DFT results

| Formula | Space group | System | Functional | Remark | Result | experimental value |
|---|---|---|---|---|---|---|
| Cd1 Mg6 O8 Zn1 | P4/mmm, tetragonal | neutral Mg vacancy (site 1 of 3), supercell of 32 atoms | PBEsol | doubtful | total spin magnetic moment of the cell 0.369 μB; maximum local spin moment 0.050 μB | - |
| Nb1 P3 Ta2 | Amm2, orthorhombic | (010) face, film thickness 9.9 Å | PBEsol | doubtful: the cells may differ in a second way, such as a distortion that only some of them made, so their differences needn't come from the stated change | specific surface energy 2.78 J/m^2 | - |
| Ni2AsI | P-6m2 | (11-20) surface, 3.7 Å film | LDA | - | specific surface energy 0.51 J/m^2 | - |
| As1 In2 P1 | P-4m2, tetragonal | - | HSEsol | - | calculated band-gap energy 0.51 eV | - |
| Al1 Ga4 N3 P2 | R3m, rhombohedral | (11-20) face, film thickness 5.1 Å | LDA | - | CBM depth below vacuum 4.53 eV | - |
| Bi1 O3 Sc1 | R3c, rhombohedral | - | PBEsol | - | a-axis lattice constant 5.718 Å; c 14.31 Å | - |
| ZrTiNbN3 | Imm2 | (010) surface, 8.8 Å film | PBEsol | - | specific surface energy 1.52 J/m^2 | - |
| Ti3VSi4 | Pmmm | - | MACE-MPA-0 (machine-learned potential) | - | polycrystalline shear modulus in the Voigt-Reuss-Hill approximation 48.92 GPa; E_VRH 131.2 GPa; ν_VRH 0.341 | - |
| alpha-cobalt metal | - | - | PW91 | - | DOS within ~0.2 eV of EF 0.911 states/eV per atom; Fermi-surface average of vF 3.329 10⁵ m/s; spin polarization ratio near the Fermi energy -65.09 %; maximum local spin moment 1.568 μB | ordered moment 1.71 μB (powder, for Co) |
| Ge2 Si3 Sn1 | P3m1, trigonal | (11-20) face, d_slab = 8.1 Å, hydrogen termination | PBE | - | slab thickness between the outermost non-H nuclei 6.531 Å; shortest distance between non-H atoms 2.369 Å | - |
| Ga2Al2PN3 | Fmm2 | - | HSE06@PBE | - | calculated direct gap Eg,dir 2.098 eV | - |
| barium metal | Im-3m, cubic | - | PET-OMAD-S (machine-learned potential) | - | polycrystalline shear modulus in the Voigt-Reuss-Hill approximation 5.35 GPa; E_VRH 12.83 GPa; elastic tensor component C11 13.36 GPa; elastic tensor component C12 3.99 GPa; elastic tensor component C44 5.84 GPa; ν_VRH 0.199 | shear modulus 4.9 GPa (bcc), Young's modulus 13 GPa (bcc), C11 12.6 GPa (single crystal), C12 8 GPa (single crystal), C44 10 GPa (bcc), Poisson's ratio 0.28 (A2, 298 K) |
| Mg3 O8 Zn5 | Imm2, orthorhombic | Bi dopant on a Mg site (site 2 of 3), 1 of 6 replaced | PBE+D3(BJ) | - | ΔE_sub 5.42 eV | - |
| α-cristobalite-like carbon dioxide | - | (101) face, film thickness 9.9 Å | HSE03 | - | VBM depth below vacuum 10.61 eV | - |
| In2 Se1 Te1 | Cm, monoclinic | 2D form, 2-layer slab | r2SCAN+rVV10 | - | calculated direct gap Eg,dir 1.350 eV | - |
| Ag2 Ni1 Sn1 | P4/nmm, tetragonal | - | PET-OMat-S (machine-learned potential) | - | lowest zone-center optical phonon frequency (negative if imaginary) 59.59 1/cm | - |